According to LDA, A15 Mo3Ga (Pm-3n, no. 223) (at 3 GPa) has a calculated band gap Eg of 0.0 eV. In the lab, Mo3Ga (Pm-3n) at ambient pressure shows a band gap of 0 eV (a metal, no gap).